Simulation summary

r2SCAN run on tetragonal Li2IrF6 [P42/mnm, tetragonal] finished: theoretical fundamental gap including spin–orbit effects = 0.83 eV
r2SCAN run on monoclinic Cs2Pa3IrO12 [C2/m, monoclinic] finished: theoretical fundamental gap including spin–orbit effects = 0.11 eV
HSE06 run on trigonal CsPbHoBr6 [P312, trigonal] (remark: 4f levels left out) finished: theoretical fundamental gap including spin–orbit effects = 3.94 eV, theoretical spin-orbit-corrected direct band-gap energy = 3.94 eV
HSE06 run on double perovskite Eu2HoTaO6 (remark: 4f levels left out) finished: theoretical fundamental gap including spin–orbit effects = 1.82 eV
r2SCAN+rVV10 run on monoclinic MgIrCl6 [C2, monoclinic] finished: theoretical fundamental gap including spin–orbit effects = 0.25 eV
r2SCAN+rVV10 run on monoclinic TmBiCl6 [C2, monoclinic] (remark: 4f levels left out) finished: theoretical fundamental gap including spin–orbit effects = 3.30 eV, theoretical spin-orbit-corrected direct band-gap energy = 3.38 eV
GW (G0W0@HSE06) run on tetragonal Cd4ZnO5 [I4, tetragonal] finished: theoretical fundamental gap including spin–orbit effects = 1.60 eV [experimental value: Cd0.8Zn0.2O (alloy, Fm-3m): optical gap 2.52 eV (film, Optical gap)]
r2SCAN+rVV10 run on trigonal PbErInCl6 [P-31c, trigonal] (remark: 4f levels left out) finished: theoretical fundamental gap including spin–orbit effects = 3.04 eV, theoretical spin-orbit-corrected direct band-gap energy = 3.09 eV
HSE06 run on PrBiO2Cl2 [P4mm] (remark: 4f levels left out) finished: theoretical fundamental gap including spin–orbit effects = 3.19 eV, theoretical spin-orbit-corrected direct band-gap energy = 3.47 eV
HSE06 run on monoclinic Na3PmBi2Te6 [C2/m, monoclinic] (remark: 4f levels left out) finished: theoretical fundamental gap including spin–orbit effects = 1.48 eV, theoretical spin-orbit-corrected direct band-gap energy = 1.66 eV
HSE06 run on orthorhombic PbTbCuSe3 [Pnma, orthorhombic] (remark: 4f levels left out) finished: theoretical fundamental gap including spin–orbit effects = 1.71 eV, theoretical spin-orbit-corrected direct band-gap energy = 1.89 eV
HSE06 run on CdSn0.25Si0.75As2 [I-42d], random alloy finished: theoretical fundamental gap including spin–orbit effects = 1.06 eV
HSE06 run on K2ErBiSe4 [P2/m] (remark: 4f levels left out) finished: theoretical fundamental gap including spin–orbit effects = 1.95 eV, theoretical spin-orbit-corrected direct band-gap energy = 2.02 eV
HSE06 run on monoclinic Tl3La2PmS6 [C2/m, monoclinic] (remark: 4f levels left out) finished: theoretical fundamental gap including spin–orbit effects = 2.42 eV, theoretical spin-orbit-corrected direct band-gap energy = 2.68 eV
r2SCAN+rVV10 run on Cs3Sm2BiTe6 [C2/m] (remark: 4f levels left out) finished: theoretical fundamental gap including spin–orbit effects = 1.54 eV, theoretical spin-orbit-corrected direct band-gap energy = 1.61 eV
r2SCAN run on rhombohedral Sr7CaIr2O12 [R32, rhombohedral] finished: theoretical fundamental gap including spin–orbit effects = 0.36 eV
HSE06 run on monoclinic DyBiBr6 [C2, monoclinic] (remark: 4f levels left out) finished: theoretical fundamental gap including spin–orbit effects = 3.24 eV, theoretical spin-orbit-corrected direct band-gap energy = 3.32 eV
HSE06 run on monoclinic K2DyBiS4 [P2/m, monoclinic] (remark: 4f levels left out) finished: theoretical fundamental gap including spin–orbit effects = 2.32 eV, theoretical spin-orbit-corrected direct band-gap energy = 2.41 eV
GW (G0W0@r2SCAN) run on cubic TiIrZnAl [F-43m, cubic] finished: theoretical fundamental gap including spin–orbit effects = 0.44 eV
GW (G0W0@HSE06) run on Ru2TiSi [Fm-3m] finished: theoretical fundamental gap including spin–orbit effects = 0.39 eV [experimental value: band gap 0.24 eV (polycrystal)]
HSE06 run on trigonal KPbPmBr6 [P-31c, trigonal] (remark: 4f levels left out) finished: theoretical fundamental gap including spin–orbit effects = 4.27 eV, theoretical spin-orbit-corrected direct band-gap energy = 4.30 eV
r2SCAN run on NaIrIO6 [P312] finished: theoretical fundamental gap including spin–orbit effects = 0.35 eV
r2SCAN run on monoclinic Na2SrPuS4 [P2/m, monoclinic] finished: theoretical fundamental gap including spin–orbit effects = 0.48 eV
r2SCAN run on triclinic BaIrO4 [P-1, triclinic] finished: theoretical fundamental gap including spin–orbit effects = 0.58 eV
HSE06 run on monoclinic ErBiI6 [C2, monoclinic] (remark: 4f levels left out) finished: theoretical fundamental gap including spin–orbit effects = 2.43 eV, theoretical spin-orbit-corrected direct band-gap energy = 2.58 eV
r2SCAN+rVV10 run on monoclinic Rb3La2UTe6 [C2/m, monoclinic] finished: theoretical fundamental gap including spin–orbit effects = 0.34 eV
r2SCAN+rVV10 run on monoclinic Rb2Tm2NpS6 [C2/m, monoclinic] (remark: 4f levels left out) finished: theoretical fundamental gap including spin–orbit effects = 1.38 eV
r2SCAN run on rhombohedral PaNpO4 [R-3m, rhombohedral] finished: theoretical fundamental gap including spin–orbit effects = 0.09 eV
HSE06 run on monoclinic Na3Ho2BiO6 [C2/m, monoclinic] (remark: 4f levels left out) finished: theoretical fundamental gap including spin–orbit effects = 3.97 eV, theoretical spin-orbit-corrected direct band-gap energy = 4.00 eV
HSE06 run on TlPbPmBr6 [P-31c] (remark: 4f levels left out) finished: theoretical fundamental gap including spin–orbit effects = 3.62 eV, theoretical spin-orbit-corrected direct band-gap energy = 3.62 eV
GW (G0W0@r2SCAN) run on half-Heusler ScPdSb finished: theoretical fundamental gap including spin–orbit effects = 0.33 eV [experimental value: band gap 0.23 eV]
GW (G0W0@r2SCAN) run on monoclinic Sb2AsS2 [C2/m, monoclinic] finished: theoretical fundamental gap including spin–orbit effects = 0.69 eV